Calculated properties

- AuSr$_{2}$N [R$\bar{3}$m]: r²SCAN (remark: without LO-TO splitting) highest phonon wavenumber at q = 0 (without LO–TO splitting) 365 cm-1
- NiGeSbO$_{6}$ [P$\bar{3}$1c]: r²SCAN+U (remark: without LO-TO splitting) highest phonon wavenumber at q = 0 (without LO–TO splitting) 727 cm-1
- wurtzite BAs [P6$_{3}$mc]: r²SCAN (remark: without LO-TO splitting) highest phonon wavenumber at q = 0 (without LO–TO splitting) 707 cm-1; vs measured: BAs (zinc blende, F-43m): highest zone-centre phonon = 698 cm⁻¹ (single crystal, 294 K, Raman spectroscopy)
- tolbachite (CuCl$_{2}$): r²SCAN+rVV10 (remark: without LO-TO splitting) highest phonon wavenumber at q = 0 (without LO–TO splitting) 311 cm-1
- TmTlTe$_{2}$ [R$\bar{3}$m]: r²SCAN+rVV10 (remark: without LO-TO splitting) highest phonon wavenumber at q = 0 (without LO–TO splitting) 143 cm-1
- spinel Mn$_{2}$CoO$_{4}$: r²SCAN+U (remark: without LO-TO splitting) highest phonon wavenumber at q = 0 (without LO–TO splitting) 659 cm-1
- SnCaO$_{2}$S [P4mm]: r²SCAN (remark: without LO-TO splitting) highest phonon wavenumber at q = 0 (without LO–TO splitting) 610 cm-1
- CrBeNd$_{3}$S$_{7}$ [P6$_{3}$]: r²SCAN (remark: without LO-TO splitting) highest phonon wavenumber at q = 0 (without LO–TO splitting) 533 cm-1
- double perovskite NbInCa$_{2}$O$_{6}$: r²SCAN (remark: without LO-TO splitting) highest phonon wavenumber at q = 0 (without LO–TO splitting) 774 cm-1
- BiInPt$_{2}$Ti$_{2}$ [I$\bar{4}$2d]: r²SCAN (remark: without LO-TO splitting) highest phonon wavenumber at q = 0 (without LO–TO splitting) 250 cm-1
- Mo$_{4}$MnK$_{4}$O$_{15}$ [P$\bar{3}$]: r²SCAN+U (remark: without LO-TO splitting) highest phonon wavenumber at q = 0 (without LO–TO splitting) 949 cm-1
- Dy2OS2 [Pnma]: r²SCAN (remark: without LO-TO splitting) highest phonon wavenumber at q = 0 (without LO–TO splitting) 537 cm-1